Within LAK, tetrataenite (FeNi) is found to have a magnetic moment of 1.8 μB/atom. Experiment gives Fe0.5Ni0.5 (alloy, Fm-3m) a saturation moment per atom of 1.65 μB (magnetisation).

Within PW91, FeCo3 intermetallic [P4/mmm, tetragonal] (biaxially strained by +1% in the (100) plane) is found to have a magnetic moment of 1.9 μB/atom.

Within DFT-PBE, Co3Pt3Fe2 intermetallic [R3m, rhombohedral] is found to have a magnetic moment of 1.5 μB/atom.

the manganese platinum arsenide MnPtAs [F-43m, cubic] ((001)-layered antiferromagnetic order) was studied in DFT-PBEsol, where its magnetic moment equals 0.0 μB/atom.

CrFeCuGa intermetallic [P4mm, tetragonal] (16 GPa) was studied in DFT (LDA), where its magnetic moment equals 0.0 μB/atom.

Within DFT-PBEsol, MnCoNi2 [Pmmm] (-1.6% biaxial strain in the (001) plane) (remark: not the ground state) is found to have a magnetic moment of 1.3 μB/atom.

TaVSn2S6TeSe [P3m1, trigonal] was studied in DFT (LDA), where its magnetic moment equals 0.1 μB/atom.

Within PBE+U, the potassium cobalt tantalum oxide K2Co2Ta4O13 [C2/m, monoclinic] is found to have a magnetic moment of 0.3 μB/atom.

the iron cobalt boride Fe3CoB4 [Pm, monoclinic] (ε_[010] = +1.5%, uniaxial) was studied in DFT-PBE, where its magnetic moment equals 0.4 μB/atom.

ErTlSeTe [R3m] was studied in HSEsol, where its magnetic moment equals 0.7 μB/atom.

Within DFT-PBEsol, Fe2CoMnNi4 intermetallic [Pmmm, orthorhombic] is found to have a magnetic moment of 1.6 μB/atom.

the sodium cobalt fluoride NaCoF4 [Cmmm, orthorhombic] (biaxially strained by -0.5% in the (001) plane) was studied in DFT-PBEsol, where its magnetic moment equals 0.7 μB/atom.

Within TPSS, Co2Ni2SiGe [P3m1, trigonal] is found to have a magnetic moment of 0.1 μB/atom.

Within DFT-PBEsol, α-quartz-type FePO4 [P3121, trigonal] (biaxially strained by -1% in the (11-20) plane) (remark: not the ground state) is found to have a magnetic moment of 0.8 μB/atom.

A sheet of MgNiClBr3 was studied in DFT-PBEsol, where its magnetic moment equals 0.3 μB/atom.

Within DFT-PBEsol, Y2MnCoPb2 intermetallic [P-4m2, tetragonal] is found to have a magnetic moment of 0.7 μB/atom.

Within DFT-PBEsol, Na2VMoO4 [C2/m] (+3% biaxial strain in the (010) plane, other dimensions held) (remark: doubtful) is found to have a magnetic moment of 0.1 μB/atom.

Within rVV10, MnSbS3 [R-3, rhombohedral] is found to have a magnetic moment of 0.0 μB/atom.

the indium manganese tin telluride In2MnSnTe4 [I-42m, tetragonal] (biaxially strained by -1.6% in the (001) plane) was studied in DFT-PBEsol, where its magnetic moment equals 0.0 μB/atom.

Within DFT-PBE, rutile MoO2 (ε_[001] = +1.2%, uniaxial) is found to have a magnetic moment of 0.7 μB/atom.

Within RPBE, the hafnium cobalt nickel silicide Hf2CoNi3Si4 [C222, orthorhombic] is found to have a magnetic moment of 0.1 μB/atom.

Within DFT-PBEsol, CoPtCu6 intermetallic [P-6m2, hexagonal] is found to have a magnetic moment of 0.2 μB/atom.

CrSe2 [Fd-3m] was studied in DFT-PBE, where its magnetic moment equals 0.7 μB/atom.

Mg3CoSi2O8 [Imma, orthorhombic] was studied in DFT-r2SCAN, where its magnetic moment equals 0.2 μB/atom.

the manganese nickel germanide Mn3Ni9Ge4 [P4/mmm, tetragonal] was studied in DFT-PBE, where its magnetic moment equals 0.8 μB/atom.

the titanium ruthenium oxide TiRuO4 [P21/c, monoclinic] (10 GPa) was studied in DFT-PBE, where its magnetic moment equals 0.1 μB/atom.

Within PBE+U, the strontium gadolinium iron oxide SrGdFe2O5 [Pmc21, orthorhombic] is found to have a magnetic moment of 0.7 μB/atom.

Within DFT-HSE06, the strontium zirconium rhodium oxide Sr3ZrRhO7 [I4mm, tetragonal] is found to have a magnetic moment of 0.1 μB/atom.

MnCoPd2 intermetallic [Pmmm, orthorhombic] was studied in DFT-r2SCAN, where its magnetic moment equals 0.0 μB/atom.

Within DFT-PBEsol, MnFePd6 intermetallic [Fm-3m, cubic] is found to have a magnetic moment of 1.1 μB/atom.

Fe2AlO4 spinel [Fd-3m] (-0.75% biaxial strain in the (111) plane) was studied in DFT-PBEsol, where its magnetic moment equals 1.3 μB/atom.

Ba2VOF6 [Cc, monoclinic] was studied in PBE+U, where its magnetic moment equals 0.1 μB/atom.